When Ca2MgO3 (space group P-3m1) is calculated with DFT-HSE06, the computed VBM–CBM gap is 5.73 eV.
When roquesite (CuInS2) is calculated with DD-r2SCANH with spin-orbit coupling, the computed VBM–CBM gap is 1.06 eV. As measured, it has a band gap of 1.5 eV (optical absorption and thermoreflectance).
We ran HSE06+D3 on Tl2SnCl4F2 (space group C2/m) and found that its computed VBM–CBM gap is 4.77 eV.
When GeSi7 (space group R3m) is calculated with DFT-HSE06, the computed VBM–CBM gap is 1.07 eV.